DFT results

Compound	Space group	Case	Theory	Result	experiment
monoclinic ordered BiSbSe$_{0.5}$Te$_{2.5}$	Pm	-	GGA-PBE	lattice constant a 7.528 Å; lattice constant b 4.346 Å; lattice constant c 10.90 Å; density 6.589 g/cm³; mean distance to the nearest neighbour 3.022 Å; β of the conventional cell 103.1 °	-
forsterite (magnesium orthosilicate)	Pnma	under uniaxial strain of +1.5% in the [100] direction	r²SCAN	lattice constant a 10.31 Å; lattice constant b 5.939 Å; lattice constant c 4.737 Å; density 3.220 g/cm³; mean distance to the nearest neighbour 1.757 Å; shortest distance from Mg to its first shell of neighbours 2.060 Å	Mg2SiO4 (Pnma): a = 10.201, b = 5.984, c = 4.755 Å (diffraction, on the paper's own axes); unstrained Mg2SiO4 (forsterite, Pnma): density = 3.21 g/cm³ (given as specific gravity)
tetragonal TaNb$_2$WRu$_2$	P4mm	-	r²SCAN	lattice constant a 3.190 Å; lattice constant c 9.524 Å; density 12.89 g/cm³; mean distance to the nearest neighbour 2.741 Å; shortest distance from Ru to its first shell of neighbours 2.722 Å; longest distance from Ru to its first shell of neighbours 3.225 Å	-
GeBiSbTe₄	I4̄m2	-	GGA-PBEsol	lattice constant a 6.066 Å; lattice constant c 12.02 Å; density 6.862 g/cm³; mean distance to the nearest neighbour 2.979 Å	-